DFT results

crystal & space group & theory & remark & volume per atom [A^3/atom] & experimental value \\
\hline
Pd4Ag3Ga & I4/mmm & MACE-MPA-0 (machine-learned potential) & - & 16.2 & - \\
Cs2LiAgBr4 & P4mm & PBEsol & - & 33.4 & - \\
Cu4ZnAl & C2/m & r2SCAN & - & 12.2 & - \\
NaSr4Ta3O12 & Im-3m & r2SCAN & - & 13.4 & - \\
Zr2Rh2InGa & Amm2 & PET-MAD-S 1.6 (machine-learned potential) & - & 17.8 & - \\
Ba2SrAu3Zn6Ga3 & Fmm2 & r2SCAN+D4 & - & 21.4 & - \\
NiS2 & Pnnm & PBEsol & - & 14.4 & NiS2 (Pa-3): volume 15.24 Å³/atom (135 K, diffraction) \\
Sc5PSe4 & I4/m & PET-OMAD-S (machine-learned potential) & - & 19.4 & - \\
PtInF6 & C2/m & r2SCAN+D3(BJ) & - & 14.0 & - \\
iron(II) selenate & Pmn21 & PBEsol & not the ground state & 11.6 & - \\
ZrO2 & Pca21 & PBEsol & - & 11.2 & volume 11.28 Å³/atom (diffraction) \\
SrCo2N2 & I4/mcm & PBEsol & - & 14.7 & - \\